DFT results

Calculations on ordered Hf₀.₂₅Ti₀.₇₅O₂ (space group C222) (at p = 16 GPa) with RPBE (remark: doubtful) yield a hole effective mass mh* harmonically averaged over directions of 2.049 mₑ. With DFT-PBEsol, we obtain for silicon dioxide (space group Ama2) (+1% equibiaxial strain in (100)) an atomic volume of 15.8 Å^3/atom. Experimentally, unstrained SiO2 (P3221) has a volume of 12.56 Å³/atom (diffraction). With PBE+D3, we obtain for Al₂Ba₃Si₂ (space group Immm) (+3% equibiaxial strain in (010)) a D(E) averaged from about 0.2 eV below to about 0.2 eV above EF of 0.399 states/eV per atom, a strain energy of 12.78 meV per atom and an average in-plane normal stress (+ tensile, − compressive) of 2.185 GPa. Calculations on manganese metasilicate (space group R3c) (at p = 2.5 GPa) with DFT (r2SCAN) yield an electron band mass of 2.87 mₑ. Calculations on ScGa2AlO6 (space group R3) (-1.2% uniaxial strain along [0001]) with DFT-PBEsol yield an atomic volume of 9.8 Å^3/atom. Calculations on NbBPb2 (space group R3m) with PET-OMat-S (machine-learned potential) (remark: doubtful: it relaxed to a cell whose proportions differ from the given one's by over 8%) yield a lowest q = 0 optical phonon frequency ν_opt (minus sign if imaginary) of 31.89 1/cm. Calculations on MnFeAlAs (space group P21) with LAK yield a D(E) averaged from about 0.2 eV below to about 0.2 eV above EF of 0.458 states/eV per atom, a near-EF spin polarization of -7.54 % and a largest atomic spin magnetic moment of 2.854 Bohr magnetons. With DFT-PBEsol, we obtain for Ge2SnSiO8 (space group Pm) (+0.5% biaxial strain in the (001) plane) a first-shell Ge bond distance (max.) of 1.922 Å and a strain component in the direction normal to (001) of -0.578 %. Calculations on ordered Si₀.₅Sn₀.₅ (space group I4̄m2) with DFT (LDA) yield a D(E) averaged from about 0.2 eV below to about 0.2 eV above EF of 0.402 states/eV per atom and a mean Fermi speed of 12.48 10⁵ m/s. With DFT-PBEsol, we obtain for InGa2AlO6 (space group Cm) an a-axis lattice constant of 12.53 Å, a length of lattice vector b of 3.110 Å, a cell parameter along the c axis of 5.904 Å, a D_calc of 5.586 g cm⁻³, an average distance from each atom to its closest neighbor of 1.858 Å and an angle between the a and c axes of the conventional cell of 102.9 deg. With SevenNet-l3i5 (machine-learned potential), we obtain for Cu₃Ni₂ (space group R3̄m) a formation energy of 0.00 eV atom⁻¹. Calculations on GaCsF₄ (space group I4̄m2) with DFT-PBE yield a hole effective mass mh* harmonically averaged over directions of 6.552 mₑ, an arithmetic mean of the Voigt and Reuss shear moduli of 4.18 GPa, a Young's modulus (Voigt–Reuss–Hill average) of 11.24 GPa, a C11 of 21.14 GPa and a C12 of 11.83 GPa. Calculations on PtPdF8 (space group C2) with DFT-PBE yield a theoretical VBM–CBM gap of 0.66 eV. With DFT (r2SCAN), we obtain for V₃TiO₆ (space group R3) (+0.5% equibiaxial strain in (0001)) a DOS at EF of 0.658 states/eV per atom, a near-EF spin polarization of 0.43 % and a largest atomic spin magnetic moment of 1.555 Bohr magnetons. With DFT (r2SCAN), we obtain for Co₃GdB₂ (space group P6/mmm) (under uniaxial strain of +1.5% in the [0001] direction) a magnetic moment of 1.29 μB/atom. In the lab, unstrained Co3GdB2 (P6/mmm) shows a saturation moment per atom of 1.15 μB. With DFT (r2SCAN), we obtain for ordered Si₀.₅Ge₂.₅N₄ (space group Pm) (+3% equibiaxial strain in (001)) an atomic volume of 12.4 Å^3/atom. Calculations on hematite (iron(III) oxide) with TPSS yield a magnetic moment of 0.00 μB/atom. When it is measured, the saturation moment per atom is 0.002 μB (α (hematite), in a saturating field, along perpendicular to [111], weak ferromagnetic moment of canted antiferromagnet). With DFT-PBE, we obtain for Cu₃Co (space group Cmmm) (+3% equibiaxial strain in (001)) (remark: doubtful: the average over energy may be far from the value at the Fermi level itself, and can even change the other way) a D(E) averaged from about 0.2 eV below to about 0.2 eV above EF of 0.695 states/eV per atom and a near-EF spin polarization of -50.45 %. Calculations on Ga3PAsSb (space group Imm2) with DFT-PBE yield a formation energy of -0.26 eV atom⁻¹. With DFT-PBEsol, we obtain for Si₃CGe₂ (space group I4̄m2) a theoretical VBM–CBM gap of 0.00 eV. Calculations on ZnCdMg₂O₄ (space group P3m1) with MACE-MPA-0 (machine-learned potential) (remark: without LO-TO splitting) yield a highest-frequency Γ mode without LO–TO splitting of 567 1/cm. Calculations on Ta₂Te₅ (space group I4/mmm) with DFT (LDA) yield a D(E) averaged from about 0.2 eV below to about 0.2 eV above EF of 0.632 states/eV per atom. Calculations on In₂CaSe₄ (space group I4̄2m) with LAK (remark: doubtful: it includes the strain energy of another functional's geometry) yield a formation energy of -1.09 eV atom⁻¹. Calculations on ferroelectric LN (under uniaxial strain of -1% in the [11̄00] direction) with DFT (r2SCAN) yield a static relative permittivity of 33.7. Experimentally, unstrained LiNbO3 (R3c) has a static permittivity of 28 (single crystal, 298 K, component along modulating field).